First-principles data

Calculations on Ag3Cu (Pmmn) with PBEsol yield a DOS near EF (about ±0.2 eV) of 0.304 states/eV per atom, a Voigt–Reuss–Hill shear modulus of 34.02 GPa, an E_Hill of 93.67 GPa, a Voigt-Reuss-Hill Poisson ratio ν_VRH of 0.377, a vL (polycrystal) of 4.061 km s⁻¹ and a polycrystalline transverse sound velocity of 1.807 km s⁻¹.
Calculations on AgPt3Cu2Al3 (Pmm2) with vdW-DF yield a DOS near EF (about ±0.2 eV) of 0.408 states/eV per atom.
Calculations on Nb7Ru (Im-3m) (+3% strain applied along the [001] axis) with AM05 yield a DOS near EF (about ±0.2 eV) of 1.093 states/eV per atom.
Calculations on Cd4PbTe5 (R-3m) with HSE06 (remark: doubtful) yield a DOS near EF (about ±0.2 eV) of 0.158 states/eV per atom.
Calculations on V4IrNi3 (R-3m) with PBEsol yield a DOS near EF (about ±0.2 eV) of 1.169 states/eV per atom, a near-EF spin polarization of -18.13 % and a max. atomic spin moment ms of 0.440 μ_B.
With LDA, we obtain for Rh2Al3 (P-3m1) a DOS near EF (about ±0.2 eV) of 0.572 states/eV per atom.
Calculations on Y4CuAuZn2 (Pmm2) with vdW-DF-C09 yield a DOS near EF (about ±0.2 eV) of 0.674 states/eV per atom.
With r2SCAN, we obtain for γ-TiCu (P4/nmm) (+1.5% shear strain between [001] and [100]) a DOS near EF (about ±0.2 eV) of 0.581 states/eV per atom, an average Fermi velocity of 3.863 10⁵ m/s, a strain energy of 0.848 meV per atom and a shear component of the stress tensor of 1.307 GPa.
With BEEF-vdW, we obtain for TiNb2Mo3 (Cmmm) (ε_biax = +0.75% in the (010) plane) a DOS near EF (about ±0.2 eV) of 1.094 states/eV per atom, a strain energy of 0.887 meV per atom and a mean in-plane stress σ∥ (positive = tensile) of 1.413 GPa.
Calculations on CrFePt6 (P4/mmm) with LDA (VWN) yield a DOS near EF (about ±0.2 eV) of 1.345 states/eV per atom, a near-EF spin polarization of 22.50 % and a max. atomic spin moment ms of 3.198 μ_B.
With LAK, we obtain for Y6Sc2O (Fm-3m) a DOS near EF (about ±0.2 eV) of 1.477 states/eV per atom.
With PBEsol, we obtain for V6WSi (Pm-3) a DOS near EF (about ±0.2 eV) of 0.816 states/eV per atom, a Voigt–Reuss–Hill shear modulus of 86.47 GPa, an E_Hill of 228.5 GPa, a C11 of 329.7 GPa, a C12 of 155.0 GPa and a C44 of 85.90 GPa.
With HSE06, we obtain for Hf4Pd3Au (Pm) a DOS near EF (about ±0.2 eV) of 0.521 states/eV per atom.
Calculations on Sr2Ni2As2N (C2/m) (+1% strain applied along the [001] axis) with HISS yield a DOS near EF (about ±0.2 eV) of 0.396 states/eV per atom.
Calculations on YPtAlGe (Cmcm) with BEEF-vdW yield a DOS near EF (about ±0.2 eV) of 0.514 states/eV per atom.
Calculations on Zr6W (R-3) with optB88-vdW yield a DOS near EF (about ±0.2 eV) of 1.251 states/eV per atom.
Calculations on Pt2Co4Pd (R3m) with r2SCAN yield a DOS near EF (about ±0.2 eV) of 0.903 states/eV per atom, a near-EF spin polarization of -66.74 % and a max. atomic spin moment ms of 2.104 μ_B.
With PBEsol, we obtain for Ba3Sr5Mg (Imm2) (-0.75% biaxial strain in the (010) plane) a DOS near EF (about ±0.2 eV) of 1.095 states/eV per atom, a strain energy of 0.316 meV per atom and a mean in-plane stress σ∥ (positive = tensile) of -0.121 GPa.
With PBEsol, we obtain for RuPt2NiAl4 (Cmmm) (ε_biax = +2% in the (010) plane) a DOS near EF (about ±0.2 eV) of 0.455 states/eV per atom, a strain energy of 4.213 meV per atom and a mean in-plane stress σ∥ (positive = tensile) of 1.708 GPa.
With PBEsol, we obtain for A15 Zr3Au (Pm-3n) a DOS near EF (about ±0.2 eV) of 1.066 states/eV per atom.
Calculations on PtPdGe2 (Pmn2_1) (ε_biax = -0.75% in the (001) plane) with LAK yield a DOS near EF (about ±0.2 eV) of 0.246 states/eV per atom.
Calculations on Hf2NbB6 (P6/mmm) with HSEsol yield a DOS near EF (about ±0.2 eV) of 0.164 states/eV per atom.
Calculations on Pt (R-3m) (-1% biaxial strain in the (0001) plane) with r2SCAN yield a DOS near EF (about ±0.2 eV) of 1.547 states/eV per atom, an average Fermi velocity of 4.210 10⁵ m/s, a strain energy of 3.807 meV per atom and a mean in-plane stress σ∥ (positive = tensile) of -4.571 GPa.
Calculations on ZrPt5Ag2 (I4/mmm) with LDA (VWN) yield a DOS near EF (about ±0.2 eV) of 0.641 states/eV per atom.
With r2SCAN, we obtain for Ta2TiSiC4 (P3m1) a DOS near EF (about ±0.2 eV) of 0.456 states/eV per atom.
Calculations on PdAu2 (C2/m) (-3.6% [010] uniaxial strain, lateral dimensions fixed) with TM yield a DOS near EF (about ±0.2 eV) of 0.348 states/eV per atom.
With PBEsol+SOC, we obtain for LaNd2SnO (P4/mmm) a DOS near EF (about ±0.2 eV) of 2.417 states/eV per atom, a max. atomic spin moment ms of 3.227 μ_B and a magnitude of the largest atomic orbital magnetic moment of 1.956 μ_B.
With r2SCAN+D3(BJ), we obtain for VPtSe3Te (Cm) (biaxially strained by +3% in the (100) plane, cell otherwise fixed) (remark: doubtful: the average over energy may be far from the value at the Fermi level itself, and can even change the other way) a DOS near EF (about ±0.2 eV) of 0.316 states/eV per atom and a near-EF spin polarization of 54.36 %.
With r2SCAN+D3(BJ), we obtain for NbSn2Se2S4 (C2/m) (+0.75% biaxial strain in the (001) plane) a DOS near EF (about ±0.2 eV) of 0.238 states/eV per atom, a strain energy of 0.756 meV per atom and a mean in-plane stress σ∥ (positive = tensile) of 0.641 GPa.
Calculations on ZrPdAgTl (F-43m) with r2SCAN yield a DOS near EF (about ±0.2 eV) of 0.366 states/eV per atom and an average Fermi velocity of 5.441 10⁵ m/s.
With PBEsol, we obtain for CaCuBi (P4/nmm) a DOS near EF (about ±0.2 eV) of 0.153 states/eV per atom, a Voigt–Reuss–Hill shear modulus of 23.98 GPa, an E_Hill of 62.04 GPa, a C11 of 91.19 GPa, a C12 of 21.04 GPa and a C13 of 36.08 GPa.
With PBEsol, we obtain for Fe2AlB2 (Cmmm) (+2.4% strain applied along the [100] axis) a DOS near EF (about ±0.2 eV) of 0.512 states/eV per atom, a near-EF spin polarization of -10.04 %, a max. atomic spin moment ms of 1.212 μ_B, a strain energy of 5.238 meV per atom and a stress along the uniaxial loading direction (positive for tension) of 7.912 GPa. In experiments on unstrained Fe2AlB2 (orthorhombic Fe2AlB2 type, Cmmm), the ordered moment is 1 μB (powder, for Fe, magnetometry).